Measurements on Si (Fd-3m) find a smallest direct gap of 3.4 eV (300 K). Calculations on hexagonal diamond silicon in P63/mmc, hexagonal with B3PW91 yield a calculated minimum direct energy gap of 2.244 eV.

In experiments on ZrTiO4 (alloy, Pbcn), the band gap is 3.65 eV (diffuse reflectance at room temperature). Calculations on ZrTiO4 in C2 with HSE03 yield a calculated minimum direct energy gap of 4.910 eV.

Calculations on RbCuTiN2 in P-4m2 (+0.75% uniaxial strain along [001]) with DFT-LDA yield a calculated minimum direct energy gap of 1.231 eV.

Calculations on orthorhombic Sr3SO6 in Cmcm, orthorhombic (under 2 GPa pressure) with rSCAN yield a calculated minimum direct energy gap of 2.251 eV.

Calculations on cubic barium iodide in Fm-3m, cubic with HSE06@PBE yield a calculated minimum direct energy gap of 4.463 eV.

With r2SCAN+D3(BJ), we obtain for orthorhombic ordered In0.5Ga0.5P0.5As0.5 in Pmm2, orthorhombic a calculated minimum direct energy gap of 0.495 eV.

Calculations on cubic Ba2ZrPbO6 in Fm-3m, cubic ((111) biaxial strain, ε = +1.5%) with PBE0@PBE yield a calculated minimum direct energy gap of 4.475 eV.

When unstrained AlSb (zincblende, F-43m) is measured, the smallest direct gap is 2.22 eV. Calculations on aluminum antimonide (under uniaxial strain of -0.8% in the [110] direction) with GW (G0W0 from PBEsol) yield a calculated minimum direct energy gap of 2.012 eV.

Calculations on trigonal ordered In0.25Al0.75P in P3m1, trigonal ((11-20) biaxial strain, ε = +3%) with DFT-LDA yield a calculated minimum direct energy gap of 1.135 eV.

With HSE06 hybrid DFT, we obtain for a sheet of HfZrS4 (+0.75% biaxial strain in its plane) a calculated minimum direct energy gap of 2.063 eV.

Calculations on monoclinic HfPtS4 in P2/m, monoclinic with GW (G0W0 from PBE) yield a calculated minimum direct energy gap of 1.547 eV.

Experiment gives unstrained ZnSnO3 (R-3) a band gap of 3.7 eV (powder, optical absorption). With HSE06 hybrid DFT, we obtain for orthorhombic zinc metastannate in Pnma, orthorhombic (lattice fixed to that of CdSnO3) a calculated minimum direct energy gap of 2.619 eV.

Calculations on CuAu-ordered Al0.5Ga0.5As in P-4m2, tetragonal ((110) biaxial strain, ε = +1.5%) with HSE06 hybrid DFT yield a calculated minimum direct energy gap of 1.491 eV.

Calculations on monoclinic InSc2BN4 in Cm, monoclinic ((010) biaxial strain, ε = +1.5%) with DFT (PBEsol) yield a calculated minimum direct energy gap of 0.843 eV.

With HSE06@PBE, we obtain for monoclinic Ag2PdP2O7 in C2/c, monoclinic (ε_biax = +2% in the (010) plane, all other strains zero) a calculated minimum direct energy gap of 3.134 eV.

With DFT (PBEsol), we obtain for Ba2Sn in Pnma (+4.5% uniaxial strain along [001]) (remark: doubtful: the gap is so narrow that the bands may be crossed or inverted) a calculated minimum direct energy gap of 0.034 eV.